We ran DFT (PBEsol) on the (0001) surface plane of hexagonal CrSi2 (10.5-Å-thick slab) and found that its calculated Eg is 0.0 eV. In experiments on bulk CrSi2 (P6222), the band gap is 0.3 eV (300 K).
We ran DFT (PBEsol) on the (100) surface plane of orthorhombic C4 Co1 Sc3 (Immm, orthorhombic) (8.5-Å-thick slab) and found that its calculated Eg is 0.0 eV. In the lab, bulk C4 Co1 Sc3 (Immm) shows a band gap of 0 eV (a metal, no gap).
When a (010)-cut slab of Ca1 Mg1 Si1 (approximately 9 Å thick, with Pb on the outermost Mg sites) is calculated with DFT (PBE), the calculated Eg is 0.0 eV.
When a nanosheet of Sb1 Sc1 Se1 Te2 is calculated with HSE06 hybrid DFT, the calculated Eg is 1.0 eV.
We ran DFT (PBEsol) on the (110) surface plane of orthorhombic Ge2 N2 O1 (Cmc21, orthorhombic) (19.7-Å-thick slab) and found that its calculated Eg is 2.1 eV.
When Ca1 O1 is calculated with DFT-LDA, the calculated Eg is 3.4 eV. Experimentally, it has a band gap of 7.0 eV.
We ran revPBE on the (110) surface plane of tetragonal As1 Ca1 S1 Y1 (P4/mmm, tetragonal) (8.5-Å-thick slab) and found that its calculated Eg is 0.4 eV.
We ran HSE06@PBE on rock-salt ZnO (Fm-3m, cubic) and found that its calculated Eg is 2.4 eV. In experiments on ZnO (wurtzite, P63mc), the band gap is 3.35 eV (300 K, direct).
We ran DFT (PBE) on a nanosheet of rhombohedral C (R-3m, rhombohedral) (2-layer-thick film) and found that its calculated Eg is 0.0 eV. Experiment gives C (graphene, P6/mmm) a band gap of 0.0 eV (monolayer).
We ran PBE+D3 on MgZnO2 (P4/mmm) and found that its calculated Eg is 1.6 eV. Measurements on Mg0.5Zn0.5O (alloy) find a band gap of 4.5 eV (film).
When wurtzite BP is calculated with DFT-LDA, the calculated Eg is 1.0 eV. As measured, BP (F-43m) has a band gap of 2.1 eV (indirect).
When a nanosheet of S1 Sb2 Te2 is calculated with DFT (PBE), the calculated Eg is 0.9 eV.
When Pb2TiSnO6 (P4mm) is calculated with HSEsol, the calculated Eg is 2.9 eV.
When orthorhombic ordered Cd0.8Hg0.2Te (Imm2, orthorhombic) is calculated with DFT (PBEsol), the calculated Eg is 0.3 eV. Experiment gives Cd0.8Hg0.2Te (alloy, F-43m) a band gap of 1.05 eV (300 K, optical transmission).
When the (11-20) surface plane of rhombohedral Al2 C1 S1 (R3m, rhombohedral) (6.9-Å-thick slab) is calculated with HSEsol, the calculated Eg is 1.9 eV.
We ran RPBE on the (100) surface of BaFe2S4 (I4/m) (10.9 Å film) (remark: doubtful) and found that its calculated Eg is 0.0 eV.
When a (100)-cut slab of Al3 Ta1 (with a thickness of about 8 Å) is calculated with PBEsol+SOC, the calculated Eg is 0.0 eV.
When a sheet of GeBiGaSe4 is calculated with optB88-vdW, the calculated Eg is 0.6 eV.
We ran r2SCAN meta-GGA on rokühnite (H4FeO2Cl2) (remark: doubtful: it relaxed to a cell whose proportions differ from the given one's by over 8%) and found that its calculated Eg is 0.0 eV.
When the (001) surface plane of B1 PbS (8.8-Å-thick slab) is calculated with DFT (PBE), the calculated Eg is 1.0 eV. In the lab, bulk PbS (Fm-3m) shows a band gap of 0.41 eV (bulk).
When a nanosheet of monoclinic Hf1 S1 Se1 (C2/m, monoclinic) (5-layer-thick film) is calculated with HSE06@PBE, the calculated Eg is 1.4 eV.
When the (10-10) surface of SmTe (P63/mmc) (3.8 Å film) is calculated with DFT-LDA, the calculated Eg is 0.0 eV. Experimentally, bulk SmTe (cubic, Fm-3m) has a band gap of 0.63 eV (4f-5d transition).
We ran DFT (PBEsol) on orthorhombic Ge1 Na2 O3 (Cmc21, orthorhombic) and found that its calculated Eg is 2.9 eV.
We ran HSE06@PBE on Cs2KRbS6 (Cm) and found that its calculated Eg is 2.5 eV.
We ran HSE06@PBE on the (010) surface plane of β-TaNO (7.5-Å-thick slab) and found that its calculated Eg is 1.7 eV. When bulk TaNO (P21/c) is measured, the band gap is 2.5 eV.
We ran HSE06 hybrid DFT on trigonal ordered MgS0.5Se0.25Te0.25 (P3m1, trigonal) and found that its calculated Eg is 2.3 eV.
We ran DFT-LDA on the (11-20) surface plane of trigonal ordered In0.5Ga0.5N (P3m1, trigonal) (6.7-Å-thick slab) and found that its calculated Eg is 0.9 eV. Experiment gives In0.5Ga0.5N (alloy, wurtzite, P63mc) a band gap of 1.75 eV (film, 295 K, optical absorption).
We ran DFT (PBEsol) on monoclinic Ga1 N10 Sc8 Y1 (P2/m, monoclinic) (remark: doubtful: the gap is so narrow that the bands may be crossed or inverted) and found that its calculated Eg is 0.0 eV.
We ran DFT (PBE) on the (11-20) surface of In2GaAlSb4 (R3m) (11.4 Å film) and found that its calculated Eg is 0.6 eV.
When orthorhombic Ca1 Si1 Sr1 (Pnma, orthorhombic) is calculated with DFT (PBEsol), the calculated Eg is 0.3 eV.
When the (100) surface plane of monoclinic In2 N5 Sc2 Y1 (C2/m, monoclinic) (9.5-Å-thick slab) is calculated with rev-vdW-DF2, the calculated Eg is 0.0 eV.
We ran optB88-vdW on a sheet of ZnSiS3 (R3m) (2 layers) and found that its calculated Eg is 0.0 eV.